With DFT-LDA, we obtain for CoCu4Al7 in Cmm2, No. 35 (at 16 GPa) a cell volume per atom of 12.1 Å³ per atom.
Calculations on Al4NPAs2 in P3m1, No. 156 (at 2 GPa) with GFN1-xTB (tight binding) yield a cell volume per atom of 18.7 Å³ per atom.
With DFT (PBEsol), we obtain for Fe2Ni5Zn in I4/mmm a cell volume per atom of 10.8 Å³ per atom.
With PET-MAD-S 1.6 (machine-learned potential), we obtain for Hf3NbC2Si2 in P-6m2, No. 187 a cell volume per atom of 15.1 Å³ per atom.
With r2SCAN meta-GGA, we obtain for rock-salt SrO in Fm-3m (+2% biaxial strain in the (110) plane) a cell volume per atom of 17.8 Å³ per atom. In experiments on unstrained SrO (Fm-3m), the volume is 17.18 Å³/atom (diffraction).
With SevenNet-0 (machine-learned potential), we obtain for MnO2 in Pnnm, No. 58 a cell volume per atom of 9.7 Å³ per atom. Experiment gives MnO2 (P42/mnm) a volume of 9.21 Å³/atom (diffraction).
Calculations on V2MoAl in P4_2/mmc, No. 131 with DFT-LDA yield a cell volume per atom of 13.6 Å³ per atom.
With PET-MAD-S 1.6+D3(BJ) (machine-learned potential), we obtain for SnC in P3m1, No. 156 a cell volume per atom of 15.9 Å³ per atom.
Calculations on Ge4SnSe2Te3 in R3m, No. 160 with PET-OMAD-S (machine-learned potential) yield a cell volume per atom of 25.1 Å³ per atom.
Calculations on Zr2MnZn in P4/mmm, No. 123 (at 7.5 GPa) with r2SCAN meta-GGA yield a cell volume per atom of 16.3 Å³ per atom.
With DFT (PBEsol), we obtain for Ti3TaAl2N2 in P3m1, No. 156 a cell volume per atom of 13.1 Å³ per atom.
With HSE06+D3, we obtain for HgI in I4/mmm, No. 139 (-1% biaxial strain in the (001) plane) a cell volume per atom of 36.6 Å³ per atom. As measured, unstrained HgI (I4/mmm) has a volume of 35.39 Å³/atom (diffraction).
Calculations on CoPtNi3Al3 in P4mm, No. 99 with DFT (PBEsol) yield a cell volume per atom of 11.8 Å³ per atom.
With PET-OMat-S (machine-learned potential), we obtain for Fe5Ga in P-3m1, No. 164 a cell volume per atom of 11.8 Å³ per atom.
Calculations on YSn2 in P6/mmm, No. 191 with SCAN yield a cell volume per atom of 26.6 Å³ per atom.
With r2SCAN meta-GGA, we obtain for InBiSe2 in Cm, No. 8 a cell volume per atom of 28.7 Å³ per atom.
Calculations on CuGaO2 in C2, No. 5 with MACE-MPA-0 (machine-learned potential) (remark: doubtful: a label or description may not fit the structure that was computed) yield a cell volume per atom of 12.2 Å³ per atom. In experiments on CuGaO2 (R-3m), the volume is 11.32 Å³/atom (diffraction).
With r2SCAN meta-GGA, we obtain for Sc4Ag2MgAl in R-3m a cell volume per atom of 20.7 Å³ per atom.
Calculations on Ni9ZnIn2 in P4/mmm, No. 123 with DFT (PBEsol) yield a cell volume per atom of 12.0 Å³ per atom.
Calculations on Sc3Zn4Si2 in P-62m, No. 189 with AM05 yield a cell volume per atom of 16.1 Å³ per atom.
Calculations on MgZn5S4Se2 in P3m1, No. 156 (at 4 GPa) with HSE06 hybrid DFT yield a cell volume per atom of 20.3 Å³ per atom.
With DFT (PBEsol), we obtain for Mn4CoPdNi2 in Cmmm, No. 65 (at 10 GPa) a cell volume per atom of 10.5 Å³ per atom.
With vdW-DF-C09, we obtain for cubic InN (at 10 GPa) a cell volume per atom of 14.9 Å³ per atom. Experiment gives InN (P63mc) at ambient pressure a volume of 15.39 Å³/atom (diffraction).
Calculations on CdHg2S2Se in R3m, No. 160 with r²SCAN-L yield a cell volume per atom of 27.6 Å³ per atom.